rev-vdW-DF2 run on Mo2Se3Te (space group #156), (0001) in-plane biaxial strain of -0.8% finished: calculated smallest direct gap = 1.135 eV; vs experimental value: Mo2Se3Te (alloy, P63/mmc): optical gap 1.42 eV (1 layer, photoluminescence peak)
HSE06@PBE run on AlB5N6 (space group #38) finished: calculated band gap = 3.90 eV
rev-vdW-DF2 run on HfSSe (space group #156) finished: shear modulus (Hill average) = 25.82 GPa, Young's modulus (Hill average) = 62.60 GPa, elastic constant C11 = 130.2 GPa, elastic constant C12 = 25.50 GPa, elastic constant C13 = 8.52 GPa
PBEsol run on lead zirconate titanate 50/50 (space group #99), (110) in-plane biaxial strain of -1.2% finished: strain normal to the (110) plane = 0.848 %
PET-OMat-S (machine-learned potential) run on dicobalt germanide (space group #62), uniaxial strain ε = -0.75% along [100] finished: volume = 11.5 Å³ per atom
HSE06 run on Ge3SiO8 (space group C2/m) finished: calculated smallest direct gap = 4.300 eV
PBE run on lanthanum tritelluride, 2D form, biaxially strained in plane by +0.5% (remark: doubtful) finished: density of states within about 0.2 eV of the Fermi level = 0.247 states/eV per atom
r2SCAN run on CaAgAs (space group #194), uniaxial strain ε = +1% along [11-20] finished: energy relative to the unstrained cell = 0.709 meV/atom, uniaxial stress, positive in tension = 1.008 GPa
PBEsol run on ZrC (space group P63mc), -1% biaxial strain in the (0001) plane finished: hole mass (harmonic mean over directions) = 1.083 m_e, energy relative to the unstrained cell = 1.495 meV/atom, mean in-plane stress, positive in tension = -1.504 GPa
MACE-MPA-0 (machine-learned potential) run on B6N5P (space group #8), (001) in-plane biaxial strain of +2.4% finished: energy relative to the unstrained cell = 13.53 meV/atom, mean in-plane stress, positive in tension = 12.63 GPa
PET-OMat-S (machine-learned potential) run on TiBiRu2O6 (space group #146) finished: lowest optical phonon at the zone centre (negative if imaginary) = 93.70 cm⁻¹
PBEsol run on LaYAl2O6 (space group #121) finished: calculated smallest direct gap = 3.605 eV
PBEsol run on Cu2InGaO4 (space group #164) finished: volume = 12.4 Å³ per atom
PBE run on Ba2CrSi2O8 (space group #100) finished: magnetic moment = 0.15 μB per atom
LDA run on TaNbC2 (space group #187) finished: volume = 12.7 Å³ per atom
HSE06 run on Sn4Ge2SeTe5 (space group #156), (0001) in-plane biaxial strain of +3% finished: calculated smallest direct gap = 0.599 eV
PBE run on Mn2NiCuSb2 (space group R3m) finished: density = 7.277 g/cm³, mean distance to the nearest neighbour = 2.570 Å, lattice constant a = 4.248 Å, lattice constant c = 20.83 Å, mean distance from the Ni site to its 8 nearest neighbours = 2.576 Å
WC run on PbSiGe2 (space group #156), with the lattice vectors of SnSiGe2 finished: density of states within about 0.2 eV of the Fermi level = 0.132 states/eV per atom
PBEsol run on AlIn3N2As2 (space group #6) finished: volume = 18.9 Å³ per atom
PET-OMat-S (machine-learned potential) run on InAl2B2N5 (space group #160) finished: formation energy = -0.59 eV per atom
rev-vdW-DF2 run on SnCd3Se3Te (space group Pm), on the lattice of SnGe3Se3Te finished: density of states within about 0.2 eV of the Fermi level = 0.171 states/eV per atom
PBEsol run on CaMg2Bi2 (space group #164), uniaxial strain ε = -1% along [1-100] (remark: without LO-TO splitting) finished: highest zone-center phonon = 234 cm⁻¹
optB86b-vdW run on Cd2AsCl (space group P3m1), -1% biaxial strain in the (0001) plane finished: energy relative to the unstrained cell = 1.739 meV/atom, mean in-plane stress, positive in tension = -0.817 GPa
PET-OMAD-S (machine-learned potential) run on InGa2As2Sb (space group #156) finished: volume = 26.4 Å³ per atom
PBEsol run on HfTa2Nb2C5 (space group #8), +1.6% equibiaxial strain in (001), other strain components zero finished: density of states within about 0.2 eV of the Fermi level = 0.325 states/eV per atom, mean in-plane stress, positive in tension = 11.64 GPa
PBEsol+SOC run on ZrSiGe2 (space group #160) finished: calculated band gap = 0.00 eV
PBEsol run on Hf4Zr2SiGeO16 (space group P-4m2) finished: formation energy = -3.05 eV per atom
PET-OMat-S (machine-learned potential) run on sulvanite-type Cu3TaSe4 (space group P-43m), +2.4% uniaxial strain along [111], other dimensions held finished: energy relative to the unstrained cell = 2.237 meV/atom, uniaxial stress, positive in tension = 1.267 GPa
r2SCAN run on LiPtIn2 (space group #225) finished: volume = 17.5 Å³ per atom
PBE run on HfZr3O8 (space group #25), (010) in-plane biaxial strain of +1% finished: calculated band gap = 4.14 eV
PBE+U run on Ba2GdBiO6 (space group #225) finished: largest spin moment on one atom = 6.830 μB
PET-OMat-S (machine-learned potential) run on monoclinic cobalt monogermanide, (001) in-plane biaxial strain of -1.6% finished: energy relative to the unstrained cell = 6.072 meV/atom, mean in-plane stress, positive in tension = -4.691 GPa